First-principles data

[PET-OMat-S (machine-learned potential)] TiVO₄ (Imm2): E − E(C2/c) = 5.15 meV/atom
[PBE] LiCuInS₃ (Imm2): density of states within about 0.2 eV of the Fermi energy = 0.421 states/eV per atom
[PBE] CaAl₂HfO₆ (P4/mmm): C13 = 109.8 GPa, C33 = 357.1 GPa, C44 = 135.0 GPa, polycrystalline Poisson's ratio ν (Hill average) = 0.227, longitudinal sound speed in the polycrystalline material = 7.780 km/s, speed of sound (shear waves, polycrystal) = 4.624 km/s
[rev-vdW-DF2] PbGeCO (P3m1): formation energy per atom = -0.10 eV per atom
[PBE+rVV10L] Ni₃Al₄ (C2/m), [010] axis strained uniaxially by -2%: density of states within about 0.2 eV of the Fermi energy = 0.478 states/eV per atom
[PBEsol] RbPb₂I₅ (I4/mcm) (remark: doubtful): electron band mass = 0.37 mₑ
[MACE-MPA-0 (machine-learned potential)] MoRe₂O₉ (P4/mmm): mean atomic volume = 13.8 Å³/atom
[AM05] hafnium zirconate (R3̄m), pressure: 3 GPa: mean atomic volume = 10.7 Å³/atom
[r2SCAN] WTeMo₂O₁₂ (P4), -2.25% (100) biaxial strain, out-of-plane dimension fixed (remark: doubtful): electron band mass = 0.26 mₑ
[r2SCAN] Mn3C (Pnma): density of states within about 0.4 eV of the Fermi energy = 1.092 states/eV per atom
[optB88-vdW] VN (P-6m2), on the lattice of WN (remark: doubtful): density of states within about 0.2 eV of the Fermi energy = 0.147 states/eV per atom
[HSE06] AlIn₃N₄ (Cm): calculated direct gap Eg,dir = 1.432 eV
[PET-OMat-S (machine-learned potential)] Na2PdH4 (I4/mmm): mean atomic volume = 13.1 Å³/atom
[HSE06] Sn₂ZrTiO₆ (P4mm): calculated band gap Eg = 2.48 eV
[HSE06@PBE] germanium(IV) oxide (I4̄m2), (100)-plane biaxial strain: +2%: calculated direct gap Eg,dir = 5.178 eV [measured: unstrained GeO2 (rutile, P42/mnm): band gap = 4.68 eV (10 K, optical absorption)]
[PBE] SnSi₃O₈ (C2/m), [010] axis strained uniaxially by +2%: cell length a = 8.613 angstrom, b-axis lattice constant = 5.820 angstrom, c lattice constant = 4.372 angstrom, ρ = 5.018 g/cm3, average nearest-neighbor distance ⟨dNN⟩ = 1.828 angstrom, minimum first-shell distance around Sn = 2.035 angstrom
[RPBE] ScGa₂BP₄ (Pm): reciprocal of the direction-averaged inverse hole effective mass = 0.708 mₑ
[LDA] SnWS₄ (P2/m), pressure: 2 GPa: mean atomic volume = 18.9 Å³/atom
[PET-MAD-S 1.6+D3(BJ) (machine-learned potential)] molybdenum sulfoselenide (P6̄m2): formation energy per atom = -0.90 eV per atom
[PBEsol] BaNiSTe (Pmm2), pressure: 2 GPa: mean atomic volume = 23.8 Å³/atom
[PBE+D3(BJ)] platinum(IV) selenide (P6₃/mmc): mean atomic volume = 20.2 Å³/atom [measured: PtSe2 (P-3m1): volume = 20.18 Å³/atom (diffraction)]
[PBE] WMo₃N₄ (P6̄m2), (0001)-plane biaxial strain: +1.5%: density of states within about 0.2 eV of the Fermi energy = 0.392 states/eV per atom, E_strain = 9.498 meV/atom, average in-plane stress (tensile positive) = 9.884 GPa
[PBE+D3(BJ)] gray selenium (Se), +3% uniaxial deformation along [112̄0], cell otherwise fixed: E_strain = 1.936 meV/atom, uniaxial tensile stress (negative in compression) = 0.878 GPa
[HSE06@PBE] K₂TaNbO₆ (P4mm): calculated band gap Eg = 3.70 eV [measured: KTa0.5Nb0.5O3 (alloy): band gap = 3.6 eV]